Calculated properties

DFT (PBE) run on ordered Ge0.125Sn0.875 (P-43m, cubic), neutral tin vacancy defect (Vac_Sn) (next to 4 Sn), supercell of 32 atoms finished: mean outward shift of the defect site's first shell of neighbours = -0.559 Å, largest shift of a host atom = 0.590 Å
DFT (PBEsol) run on wurtzite AlN (P63mc), C substituting for N, under -0.5% of biaxial strain in the (0001) plane, 5.56% C (remark: doubtful) finished: net spin moment of the cell = 1 μB
DFT (PBEsol) run on Bi4Sb2Te9, two-dimensional crystal finished: ionization potential = 5.16 eV
HSE06@PBE run on chalcopyrite InAgS2(110) surface (I-42d, tetragonal), 6.2 Å thin film finished: ionization potential = 6.56 eV
DFT (r2SCAN) run on CoAl5 (P2/m), neutral Al-on-Co antisite, 36-atom cell finished: density of states within about 0.4 eV of the Fermi level = 0.370 states/eV per atom
DFT (PBE) run on NiPd2IrGe2 (P2_1/m, monoclinic), neutral nickel-on-germanium antisite defect (Ni_Ge) (next to 3 Ir, 1 Ni and 5 Pd), supercell of 24 atoms finished: mean outward shift of the defect site's first shell of neighbours = -0.007 Å, largest shift of a host atom = 0.257 Å
DFT (PBEsol) run on Ti3Nb3Al2C4 (P-3m1), In substituting for Al, 16.7% In finished: lattice constant a = 3.084 Å, lattice constant c = 18.87 Å, mean distance from the doped site to its 12 nearest neighbours = 3.007 Å, change in volume per atom = 0.867 %
DFT (PBEsol) run on antifluorite Na2Te(111) surface, 8.4 Å thin film finished: electron affinity = 2.00 eV
DFT (PBEsol) run on tetrataenite (FeNi) finished: density of states within about 0.2 eV of the Fermi level = 0.627 states/eV per atom, mean Fermi velocity = 4.597 10⁵ m/s, spin polarisation near the Fermi level = -33.74 %, largest spin moment on one atom = 2.561 μB [experiment: FeNi (alloy, Fm-3m): ordered moment 2.6 μB (for Fe, neutron diffuse scattering)]
revTPSS run on Pd finished: Drude plasma energy (mean over directions) = 7.048 eV, resistivity times mean free path, ρλ (mean over directions) = 4.415 10⁻¹⁶ Ω m² [experiment: plasma energy 5.46 eV (Drude fit by eye to infrared optical constants)]
DFT (r2SCAN) run on PdAg2O2(010) surface (Immm, orthorhombic), 4.6 Å thin film finished: calculated band gap = 0.00 eV
DFT-LDA run on PbSe (Cmcm, orthorhombic), two-dimensional crystal, 3L finished: electron affinity = 3.89 eV [experiment: PbSe (Fm-3m): electron affinity 4.2 eV]
DFT (PBE) run on Al2GaAsSb2(11-20) surface (P3m1, trigonal), 6.4 Å thin film finished: ionization potential = 4.95 eV
r²SCAN+D3(BJ)-ATM run on ordered Mg0.2Zn0.8O (Imm2, orthorhombic) finished: mean electron mass = 0.24 electron masses
DFT (r2SCAN) run on AlSb finished: volume = 29.5 Å³ per atom [experiment: volume 28.86 Å³/atom (diffraction)]
DFT-LDA run on RuSc3C4(100) surface (Immm, orthorhombic), 6.6 Å thin film finished: density of states within about 0.2 eV of the Fermi level = 0.706 states/eV per atom